Within r²SCAN, Ba3Mo2O8 (C2/c, no. 15) is found to have a largest atomic moment of 0.36 μB, a magnetisation of 0.00 T and a lead of parallel spins over the best other order of -15 meV per magnetic atom.

Within r²SCAN, HfMnGe (Pnma, no. 62) is found to have a largest atomic moment of 3.31 μB, a magnetisation of 0.00 T, a size of the spin polarisation at Fermi level of 0.00 % and a lead of parallel spins over the best other order of -34 meV per magnetic atom.

SiP2O7 (P63/m) was studied in HSE06, where its calculated band gap equals 8.2 eV.

Within r²SCAN, Mn8Si (Fmm2) is found to have a magnetic moment of 0.6 μB/atom.

Within r²SCAN, PdB2O4 (I-42d) is found to have a formation energy of -2.0 eV/atom.

Scandium-site strontium in ScInSe2 (R-3m, no. 166) was studied in the study of a defect (r²SCAN+rVV10, against HSE06's band edges), where its defect's formation energy in mid-gap, under the growth that favours it equals 0.56 eV.

Within HSE06, Ga2SiS (P-4m2, no. 115) is found to have a calculated least direct gap of 1.07 eV, a calculated band gap with spin-orbit coupling of 1.00 eV, a density of 3.79 g/cm³ and an energy above competing phases of 85 meV/atom.

Within rev-vdW-DF2, Pt11ZrS24 (R-3, no. 148) is found to have a formation energy of -0.5 eV/atom.

Within r²SCAN+rVV10, the (10-10) surface of Fe3Al2Ge (P-3m1) (no spin) is found to have a work function of 4.9 eV.

NaGaTe2 (I-42d) was studied in HSE06, where its calculated least direct gap equals 2.31 eV.

Within a learned potential, on slabs that it relaxed and DFT didn't, rhombohedral BiAlO3 (R3c, no. 161) is found to have a mean surface energy of the equilibrium shape, from slabs that a learned potential relaxed and DFT didn't of 1.19 J/m², a share of the equilibrium shape on its main form of face, from slabs that a learned potential relaxed and DFT didn't of 65 %, a flatness of the equilibrium shape, from slabs that a learned potential relaxed and DFT didn't of 1, an elongation of the equilibrium shape, from slabs that a learned potential relaxed and DFT didn't of 1.05 and a sphericity of the equilibrium shape, from slabs that a learned potential relaxed and DFT didn't of 0.90.

ZrVSi (P4/nmm, no. 129) was studied in PBEsol, where its volume equals 16 Å³/atom. Measurements on it find a volume of 16.41 Å³/atom (diffraction).

The (101) facet of aragonite-type LaBO3 was studied in r²SCAN, where its surface energy equals 0.8 J/m2.

FeGe3 (P-1) was studied in r²SCAN, where its density equals 7.17 g/cm³, its energy above competing phases equals 277 meV/atom, its cohesive energy equals 3.82 eV/atom and its states at Fermi level equals 0.24 per eV per atom.

MgCoNi (Amm2, no. 38) was studied in r²SCAN, where its volume equals 13 Å³/atom.

chalcopyrite CdSiAs2 was studied in HSE06, where its magnetic moment equals 0.0 μB/atom.

A neutral Ba vacancy in BaPt (P63/mmc) (Ba-rich) was studied in r²SCAN, where its formation energy equals 2.5 eV.

Within r²SCAN, the (100) facet of CsCu5S3 (Pmma, no. 51) is found to have a surface energy of 0.3 J/m2.

The (010) facet of BiTi8O7 (Cmmm, no. 65) was studied in r²SCAN (remark: on the BiTi2O side of (010), next to Ti), where its barrier to splitting adsorbed H2 in r2SCAN equals 0.23 eV, its barrier to splitting gaseous H2 in r2SCAN equals 0.041 eV, its energy of H2's fragments side by side in r2SCAN equals -0.43 eV and its transition-state energy for splitting H2 in r2SCAN equals 0.04 eV.

Within r²SCAN, CaCoGe2O6 (C2/c, no. 15) is found to have a calculated band gap of 1.4 eV.

Within r²SCAN+U fit to orders, NiMnF6 (R-3, no. 148) (transition: Curie) is found to have a mean-field Curie temperature by the fit to orders of 63 K, a Curie-Weiss temperature by the fit to orders of 60 K, a magnon bandwidth by the fit to orders of 27 meV and a spin-wave stiffness by the fit to orders of 26 meV Å². As measured, it has a Curie-Weiss temperature of 44 K (LiSbF6 type).

Within r²SCAN+rVV10, the (010) facet of ordered Mg0.75Zn0.25S (Pmn2_1, no. 31) is found to have a surface energy of 0.7 J/m2.

Within r²SCAN+rVV10, ordered In0.5Al0.5N (Pmc2_1, no. 26) is found to have a calculated band gap of 1.8 eV. Experimentally, In0.5Al0.5N (alloy, wurtzite, P63mc) has an optical gap of 2.56 eV (film, sputtered on sapphire, degenerate n-type 10^20-10^21 cm-3, Burstein-Moss shifted).

Within RPBE, the (001) facet of Fe7Ga (I4/mmm, no. 139) is found to have an adsorption energy of O by RPBE of -0.65 eV, an adsorption energy of C by RPBE of 0.96 eV and an adsorption energy of C less that of O by RPBE of 1.612 eV.